{"formula": "CO2 (carbon dioxide)", "sg": "C2/c, #15", "xc": "GGA-PBE", "remark": "doubtful", "hole mass (harmonic mean over directions) [m_e]": 2.721}
{"formula": "HfNb3Si4", "sg": "Pmmm, #47", "xc": "PET-OMAD-S (machine-learned potential)", "lowest optical phonon at the zone centre (negative if imaginary) [cm⁻¹]": -62.57}
{"formula": "W3Mo3Co7", "sg": "R3m, #160", "case": "at the lattice parameters of Nb3Mo3Co7", "xc": "BLYP", "density of states within about 0.4 eV of the Fermi level [states/eV per atom]": 1.134, "spin polarisation near the Fermi level [%]": -4.35, "largest spin moment on one atom [μB]": 0.834}
{"formula": "ordered Sn0.2Si0.8C", "sg": "P3m1, #156", "xc": "GFN1-xTB (tight binding)", "computed band gap [eV]": 1.81}
{"formula": "P2V2O7", "sg": "P21/c, #14", "xc": "PBE+U", "largest spin moment on one atom [μB]": 2.730}
{"formula": "hexagonal boron nitride", "case": "P = 4 GPa", "xc": "GW (G0W0@LDA)", "computed band gap [eV]": 4.42, "lab value": "BN (hexagonal, P63/mmc) at ambient pressure: band gap = 5.8 eV (298 K)"}
{"formula": "LiPd", "sg": "P-6m2, #187", "xc": "r²SCAN", "volume [Å³/atom]": 13.8, "lab value": "volume = 13.76 Å³/atom (diffraction)"}
{"formula": "Ta2MoSi6", "sg": "C222, #21", "xc": "GGA-PBE", "volume [Å³/atom]": 14.3}
{"formula": "ordered In0.25Ga0.25Al0.5N", "sg": "Aem2, #39", "xc": "PET-OMAD-S (machine-learned potential)", "volume [Å³/atom]": 11.8}
{"formula": "AuCu3Sn4", "sg": "P-3m1", "xc": "PET-MAD-S 1.6 (machine-learned potential)", "volume [Å³/atom]": 19.7}
{"formula": "Na2YTe2F", "sg": "Cmmm, #65", "xc": "GGA-PBE", "density [g/cm³]": 3.906, "mean distance to the nearest neighbour [Å]": 2.740, "lattice constant a [Å]": 8.371, "lattice constant b [Å]": 9.195, "lattice constant c [Å]": 4.519, "mean distance from the Y site to its 2 nearest neighbours [Å]": 2.259}
{"formula": "In4GaAlAs6", "sg": "P3m1, #156", "xc": "PET-OMAD-S (machine-learned potential)", "lowest optical phonon at the zone centre (negative if imaginary) [cm⁻¹]": 28.49}